Computed values

PET-OMAD-S (machine-learned potential) predicts that Hg5Te6Zn (space group P31m, #157) has a minimum optical phonon frequency ω_min at the Γ point (imaginary modes negative) of 18.97 cm^-1.
DFT (PBEsol) predicts that Pd4Si4SrZr (space group P4mm, #99) has an electronic density of states near the Fermi level (within about 0.2 eV) of 0.531 states/eV per atom.
DFT (PBEsol) predicts that a 2D slab of CrI3 (biaxial strain ε∥ = +3%) has an ionization potential of 5.8 eV.
DFT (PBEsol) gives CaLa2HfZn4 (space group R-3m) (+2% uniaxial strain along [0001], other dimensions held) an electronic density of states near the Fermi level (within about 0.2 eV) of 0.969 states/eV per atom, a strain energy Es of 2.380 meV atom⁻¹ and a longitudinal stress in uniaxial tension (+) or compression (−) of 1.804 GPa.
DFT (PBE) gives NbO4V (space group P21/c, #14) (spins antiparallel between neighbouring (001) planes) an electronic density of states near the Fermi level (within about 0.4 eV) of 0.536 states/eV per atom, a largest single-site spin moment (m_max) of 1.516 μ_B and an energy relative to the ferromagnetically initialized configuration of 121.3 meV per V atom.
GW (G₀W₀@PBE) gives SSeZn2 (space group P3m1, #156) ((0001) plane strained biaxially by +1%) a theoretical Eg (direct) of 2.420 eV.
DFT (LDA) gives BiGeSbSe4 (space group I-4m2, #119) a theoretical density of 6.682 g cm⁻³, an average distance from each atom to its closest neighbor of 2.790 Å, a unit cell dimension a of 5.675 Å, a cell length c of 11.10 Å and an average distance from the Se site to the atoms in its nearest-neighbour shell of 2.831 Å.
HSE06@PBE gives Nb2O7Pb2 (space group Fd-3m, #227) ((001) plane strained biaxially by -0.8%) a theoretical band gap of 2.5 eV.
DFT (PBE) gives cubic NSc a formation energy from the elements of -1.9 eV/atom. Experiment gives it a formation enthalpy of -313.8 kJ/mol (cubic, 298 K).
MACE-MPA-0 (machine-learned potential) gives O3W (space group Cmcm, #63) (-1% strain applied along the [100] axis) (remark: without LO-TO splitting) a highest-frequency Γ mode without LO–TO splitting of 865 cm^-1.
DFT (PBE) gives Ba2O9SrTi3 (space group P3m1, #156) ((001) plane strained biaxially by -1.5%) (remark: doubtful: the cells may differ in a second way, such as a distortion that only some of them made, so their differences needn't come from the stated change) a strain energy Es of 5.099 meV atom⁻¹ and a direction-averaged in-plane stress σip (positive for tension) of -4.245 GPa.
PET-OMat-S (machine-learned potential) predicts that AuCu5Sn6 (space group P-3m1, #164) (+0.75% strain applied along the [0001] axis) has a cell volume per atom of 20 Å3/atom.
PET-MAD-S 1.6 (machine-learned potential) predicts that In3ScAl2N6 (space group P31m) has a minimum optical phonon frequency ω_min at the Γ point (imaginary modes negative) of 134.3 cm^-1.
DFT (PBE) gives PW (space group Fm-3m, #225) an electronic density of states near the Fermi level (within about 0.2 eV) of 1.048 states/eV per atom and an energy relative to the WC-type phase of 801.6 meV atom⁻¹.
DFT (PBEsol) gives half-Heusler TiCoSb (space group F-43m) (-3% biaxial strain in the (111) plane, other dimensions held) a theoretical band gap of 1.1 eV.
PET-OMAD-S (machine-learned potential) gives Cs2CuNbSe4 (space group Fddd, #70) (at a pressure of 0.5 GPa) a cell volume per atom of 31 Å3/atom. Experimentally, Cs2CuNbSe4 (Fddd) at ambient pressure has a volume of 33.39 Å³/atom (293 K, diffraction).
DFT (PBE) predicts that dhcp Al (space group P63/mmc, #194) has an electronic density of states near the Fermi level (within about 0.2 eV) of 0.407 states/eV per atom.
DFT (PBEsol) gives O4SnTi (space group P63mc, #186) a cell volume per atom of 27 Å3/atom.
DFT (PBE) predicts that CuAu-ordered GaAlAs2 (space group P-4m2) (+2% biaxial strain in the (001) plane) has a minimum optical phonon frequency ω_min at the Γ point (imaginary modes negative) of 86.75 cm^-1.
DFT (PBE) gives S5TaV (space group I4mm, #107) (at a pressure of 2 GPa) an electronic density of states near the Fermi level (within about 0.2 eV) of 0.545 states/eV per atom.
DFT (PBE) gives GePdPtSiZr2 (space group Pmm2, #25) (constrained to the Ti2PdPtGeSi lattice) an average distance from each atom to its closest neighbor of 2.551 Å and a mean Zr-site bond distance (CN = 4) of 2.568 Å.
DFT (r2SCAN) gives elpasolite AlF6K2Na ((111) plane strained biaxially by +1%) a strain energy Es of 0.837 meV atom⁻¹ and a direction-averaged in-plane stress σip (positive for tension) of 1.005 GPa.
SevenNet-l3i5 (machine-learned potential) gives PtSi (space group P213) a cell volume per atom of 15 Å3/atom. In the lab, PtSi (Pnma) shows a volume of 14.79 Å³/atom (diffraction).
hybrid DFT (HSE06) gives AlAs3InSc (space group Imm2, #44) a theoretical band gap of 1.7 eV.